Simulation summary

Calculations on LaNiAl (C2/m) (+3.38% shear strain between [010] and [100]) with PBEsol+DMFT yield a largest lasting moment of a d shell in the paramagnet of 0.027 μB, a largest instantaneous moment of a d shell of 0.990 μB and a mass enhancement of the quasiparticles of 1.091.
With PET-OMAD-S (machine-learned potential), we obtain for Ca₃LaTe₄ (Cmmm) a lowest optical phonon at the zone centre (negative if imaginary) of 48.21 cm⁻¹.
With DFT-r2SCAN, we obtain for TiPtAu (I4mm) a density of states within about 0.2 eV of the Fermi level of 0.430 states/eV per atom and a mean Fermi velocity of 4.395 10⁵ m/s.
Calculations on Sb₂SSe₂ (Cc) with TPSSh yield a calculated smallest direct gap of 1.398 eV. In experiments on Sb2SSe2 (alloy, Pnma), the band gap is 1.25 eV (nanostructure, optical absorption).
With PET-OMAD-S (machine-learned potential), we obtain for Na2InBS4 (I-4) an energy of formation of -0.79 eV/atom.
Calculations on Co3Sn2 (P4/mmm) with MACE-MPA-0 (machine-learned potential) yield a volume of 14.4 Å³/atom.
With HISS, we obtain for Au7Cu (Cmmm) (remark: doubtful: it relaxed to a cell whose proportions differ from the given one's by over 8%) a volume of 16.9 Å³/atom.
Calculations on BaAu₂SiS₃Se (P1) (P1 order with 40% unlike pairs) with BEEF-vdW (remark: doubtful: it includes the strain energy of another functional's geometry) yield an energy relative to the P1 order with 50% unlike pairs of -0.848 meV/atom.
With PET-OMat-S (machine-learned potential), we obtain for Ta2CrRu (P4/mmm) an energy of formation of -0.29 eV/atom.
Calculations on LuNiIn₂ (Cmcm) (-1.2% biaxial strain in the (001) plane) with PET-MAD-S 1.6 (machine-learned potential) yield a volume of 19.4 Å³/atom.
Calculations on C₁₈H₁₆O₂ (P2₁/c) with r2SCAN+D3(BJ) yield a density of 1.394 g/cm³, a mean distance to the nearest neighbour of 1.168 Å, a lattice constant a of 11.84 Å, a lattice constant b of 7.610 Å, a lattice constant c of 7.296 Å and a β of the conventional cell of 106.6 °.
Calculations on Ba3Fe2PbO9 (P-3m1) with SevenNet-l3i5 (machine-learned potential) (remark: not the ground state) yield a volume of 14.2 Å³/atom.